First-principles data

We ran PBEsol on rock-salt hafnium(III) nitride and found that its formation energy is -1.95 eV per atom. Measurements on it find a formation enthalpy of -369.4 kJ/mol, or -1.914 eV/atom (NaCl type). When zinc-blende ZnS (F-43m, #216) is calculated with PET-OMat-S (machine-learned potential), the atomic volume is 20.2 Å³/atom. Measurements on it find a volume of 19.84 Å³/atom (diffraction). We ran PBE on YMn4Ni5In2 (P4/mbm, #127) and found that its formation energy is -0.07 eV per atom. We ran PBEsol on In4Al2P3Sb3 (Cm, #8) (-1.5% biaxial strain parallel to (001)) and found that its cell length a is 18.37 Å, its b-axis lattice constant is 4.244 Å, its unit-cell parameter c is 8.626 Å, its mass density is 4.926 g/cm3, its mean nearest-neighbour distance is 2.549 Å and its shortest bond length from In to its first coordination sphere is 2.532 Å. When Nb2MnCoSb2 (R3m, #160) (uniaxial [11-20] strain of +3%) is calculated with SevenNet-0 (machine-learned potential), the strain energy is 3.348 meV/atom and the uniaxial stress (tension positive) is 1.862 GPa. We ran rSCAN on K2Mg5Sn3 (I4/mmm) (remark: doubtful) and found that its density of states N(E) averaged over approximately EF ± 0.2 eV is 0.204 states/eV per atom. When HfZrSiGeO8 (Cm) is calculated with PBE, the mean Zr-site bond distance (CN = 6) is 2.092 Å. When Ta (Fm-3m) is calculated with PBE (remark: doubtful: the cell is unstable against strain in DFT), the elastic modulus C11 is 115.6 GPa, the elastic modulus C12 is 226.5 GPa and the elastic modulus C44 is 64.55 GPa. When NiRuCl6 (C2, #5) is calculated with LDA, the density of states N(E) averaged over approximately EF ± 0.2 eV is 0.542 states/eV per atom and the largest atomic spin magnetic moment is 0.988 μ_B. We ran PBE on CdZn5S5Se (P3m1) (+0.8% biaxial strain in the (10-10) plane) and found that its atomic volume is 21.9 Å³/atom. When InAlN2 (R-3m, #166) is calculated with PET-MAD-S 1.6 (machine-learned potential), the atomic volume is 10.4 Å³/atom. When LaCrGe3 (P63/mmc, #194) (moments aligned ferromagnetically) is calculated with LDA (VWN), the calculated band gap is 0.00 eV. Measurements on LaCrGe3 (hexagonal, P63/mmc) find a band gap of 0 eV (metallic, no gap). We ran LDA on InAg3O2 (R-3m, #166) (at 7.5 GPa) and found that its density of states N(E) averaged over approximately EF ± 0.2 eV is 0.190 states/eV per atom. We ran r2SCAN on CsCl-type LuCd and found that its atomic volume is 24.3 Å³/atom. We ran PBEsol on CoNiSi2Ge2 (R-3m, #166) and found that its formation energy is -0.37 eV per atom. We ran PBE+D3(BJ) on In3Ga4AlTe8 (P3m1, #156) (remark: doubtful: the gap is so narrow that the bands may be inverted) and found that its electron effective mass m* is 0.29 m_e.